HfZr2Se6 (space group #12), +2.4% uniaxial strain along [100] / PBE+D3(BJ) / energy difference ΔE with respect to the unstrained lattice: 4.490 meV per atom / σ_uniaxial (tensile > 0): 2.484 GPa
Li2Pt (space group #191) / GGA-PBEsol (remark: doubtful) / lattice parameter a: 4.143 Å; vs experiment: a = 4.2, c = 2.655 Å (diffraction)
Sc2TaVO8 (space group #82), +1.5% biaxial strain in the (001) plane / GGA-PBEsol / theoretical minimum direct energy gap: 2.460 eV
PtPd3Ge2Si2 (space group #6), +3.38% shear strain between [100] and [010] / PET-MAD-S 1.6 (machine-learned potential) / energy difference ΔE with respect to the unstrained lattice: 3.922 meV per atom / σ_shear: 2.386 GPa
SnCSi2O8 (space group #5), -2.25% biaxial strain in the (001) plane, other dimensions held / GGA-PBE (remark: doubtful) / hole effective mass (harmonic mean over directions): 3.479 m_0
cesium silver indium chloride double perovskite (space group #225) / revPBE+D3(BJ) / mean atomic volume: 30 Å^3/atom; vs experiment: volume = 28.68 Å³/atom (213 K, diffraction)
AlInO3 (space group #155) / SevenNet-0 (machine-learned potential) / formation energy from the elements: -2.2 eV/atom
ordered CoGe0.25Si0.75 (space group #146) / SevenNet-0 (machine-learned potential) / mean atomic volume: 11 Å^3/atom